Q: What does r²SCAN+rVV10 give for NO₂IrF₆ in P2/m?
A: The calculated energy gap is 0.47 eV.

Q: What does GW (G0W0@r²SCAN) give for AlLiTe₂ in I4̄2d (start: r²SCAN)?
A: The calculated energy gap is 3.74 eV.

Task: estimate the DD-r²SCANH with spin-orbit coupling result for Sr₂Se₂O₇ in P1̄.
Answer: calculated energy gap 7.47 eV

Task: estimate the HSE result for alpha-Zr₂N₂S.
Answer: calculated energy gap 1.43 eV
Experiment gives Zr2N2S (P63/mmc) an optical gap of 2.9 eV (film, nanostructure, 99 nm, ellipsometry).

Q: What does r²SCANh give for SbB2O4F in Pmn21?
A: The calculated energy gap is 5.29 eV.

Task: estimate the HSE result for Ga2SeS in R3m.
Answer: calculated energy gap 2.19 eV

Task: estimate the r²SCAN0 result for Y₅O₄F₇ in Aem2.
Answer: calculated energy gap 7.65 eV

Q: What does evGW0 give for SnS in Cmc2₁?
A: The calculated energy gap is 1.57 eV.
Experimentally, SnS (Pnma) has a band gap of 1.06 eV (single crystal, XPS and inverse photoemission).